DFT results

Crystal; Symmetry; Case; Functional; Mean atomic volume [Å³/atom]; observed
NiAs-type PtSb; P63/mmc; -; GGA-PBE; 21.4; volume 20.10 Å³/atom (diffraction)
zinc metagermanate ilmenite; -; under biaxial strain of +0.5% in the (10-10) plane; PET-OMAD-S (machine-learned potential); 10.0; -
trigonal Cd3Be3S5Se; P3m1; uniaxial strain ∥ [0001]: -1%; r²SCAN; 20.1; -
orthorhombic Ca2AgGe; Amm2; -; GGA-PBE; 26.4; -